DFT results

With PBEsol, we obtain for PbGe3 in P-4m2 (fixed SnGe3 cell) a mean distance to the closest neighbouring atom of 2.516 angstrom and an average Pb-site bond length (4 nearest neighbors) of 2.643 angstrom.
Experimentally, LiF (Fm-3m) has a volume of 8.17 Å³/atom (diffraction). With PBEsol, we obtain for rock-salt LiF a mean atomic volume of 8 A^3/atom.
With PBEsol, we obtain for W2MoO9 in Cmmm ((100) in-plane biaxial strain of +3%, no out-of-plane cell relaxation) a mean distance to the closest neighbouring atom of 1.925 angstrom, a shortest center-to-vertex distance in the O coordination polyhedron of 1.899 angstrom and a maximum distance from O to its first-shell neighbors of 1.953 angstrom.
Calculations on WMoSe4 in P-3m1 with PBE+D3(BJ) yield a formation energy per atom of -0.6 eV atom⁻¹.
With PBEsol, we obtain for PbSiGe2 in P-4m2 ((001)-plane biaxial strain: +1%) an electronic density of states near the Fermi level (within about 0.2 eV) of 0.086 states/eV per atom, a strain-induced change in total energy of 1.402 meV per atom and a ⟨σ∥⟩ (tension positive) of 0.883 GPa.
With r²SCAN, we obtain for InAlN2 in P-6m2 a cell parameter a of 3.557 angstrom, a cell length c of 4.604 angstrom, a density ρ of 5.590 g/cm³ and a mean distance to the closest neighbouring atom of 2.054 angstrom.
Calculations on LiGa in Fd-3m with RPBE (remark: doubtful) yield an electronic density of states near the Fermi level (within about 0.2 eV) of 0.167 states/eV per atom.
Calculations on NiPS3 in C2/m ((001)-plane biaxial strain: -0.75%) with r²SCAN+rVV10 yield a magnetic moment per atom of 0.0 μ_B/atom.